With PET-MAD-S 1.6 (machine-learned potential), we obtain for orthorhombic SrCa3Ir2Ag2N2 (space group Pmma) a shear sound speed (polycrystalline) of 2.321 km/s and a θ_D from the mean sound velocity of 281.7 K.
Calculations on monoclinic SnMgO2 (space group P2_1/m) with r²SCAN+D3(BJ) yield a calculated E_g (direct) of 2.702 eV.
Calculations on rhombohedral TiNb2Pt4Al (space group R-3m) with DFT-HSE06 yield a volume per atom of 15.9 Å³/atom.
Calculations on Co2Pt5Ni3 (space group C2/m) (+1.6% biaxial strain in the (001) plane) with DFT-r2SCAN yield a near-Fermi-level density of states (DOS, window half-width ≈ 0.2 eV) of 0.868 states/eV per atom, a degree of spin polarisation around E_F of -61.89 % and a largest on-site spin moment of 2.178 μB.
With DFT-r2SCAN, we obtain for monoclinic CuNbO3 (space group C2/m) (+0.5% strain applied along the [001] axis) an a of 9.528 angstrom, a b-axis lattice constant of 8.533 angstrom, a c-axis lattice parameter of 6.783 angstrom, a ρ of 4.925 g cm⁻³, a mean nearest-neighbour distance of 1.843 angstrom and a min. Cu–1NN distance of 1.799 angstrom. Experimentally, CuNbO3 (C2/m) has a = 9.499, b = 8.439, c = 6.768 Å (powder X-ray diffraction, on the paper's own axes).
With PBEsol+DMFT, we obtain for tetragonal LaFeIrGa2 (space group I-4m2) (fixed LaFeIrSi2 cell) a largest long-lived d-shell local moment in the paramagnetic state of 1.457 μB, a largest unscreened (instantaneous) d-shell local moment of 2.173 μB and a quasiparticle mass enhancement 1/Z of 2.370.
With DFT-HSE06, we obtain for monoclinic Sr2LaTaO6 (space group C2/m) (-1% equibiaxial strain in (001)) a d_max from La to its first coordination shell of 2.401 angstrom and an ε_⊥ (normal to the (001) plane) of 0.994 %.
Calculations on trigonal carbon diselenide (space group P-3m1) with SevenNet-0 (machine-learned potential) (remark: doubtful: it includes the strain energy of another functional's geometry) yield an E_f of 1.22 eV per atom.
Calculations on CoPd2RuGe8 (space group C2) with DFT-r2SCAN yield a ρ of 8.184 g cm⁻³, a mean nearest-neighbour distance of 2.513 angstrom, an a of 5.859 angstrom, a b-axis lattice constant of 11.41 angstrom, a c-axis lattice parameter of 5.791 angstrom and a conventional-cell β of 90.17 degrees.
Calculations on trigonal Ni5Cu4Ge2Sb (space group P3m1) with MACE-MPA-0 (machine-learned potential) (remark: doubtful: the cells may differ in a second way, such as a distortion that only some of them made, so their differences needn't come from the stated change; without LO-TO splitting) yield a maximum zone-center phonon frequency (no LO-TO splitting) of 229 1/cm.
Calculations on V5MnFe4 (space group P4/mmm) with DFT-r2SCAN (remark: doubtful) yield a near-Fermi-level density of states (DOS, window half-width ≈ 0.2 eV) of 0.690 states/eV per atom, a degree of spin polarisation around E_F of 29.40 % and a largest on-site spin moment of 2.903 μB.
With DFT-PBEsol, we obtain for cubic Zr3InN (space group Pm-3m) (-3% axial strain along [001] at fixed cross-section) a calculated energy band gap of 0.00 eV.
With DFT-HSE06, we obtain for tetragonal CsRb2RhO4 (space group I-4m2) (-3% strain applied along the [001] axis) a magnetic moment per atom of 0.25 μB/atom.
Calculations on cubic InNiSb (space group F-43m) with SevenNet-0 (machine-learned potential) yield a volume per atom of 20.4 Å³/atom.
Calculations on monoclinic Co3PtGe4 (space group C2/m) (fixed Co3NiGe4 cell) with BEEF-vdW yield a near-Fermi-level density of states (DOS, window half-width ≈ 0.2 eV) of 0.456 states/eV per atom.
Calculations on Pb8Se5STe2 (space group F222) with r²SCAN0 yield a calculated E_g (direct) of 1.470 eV.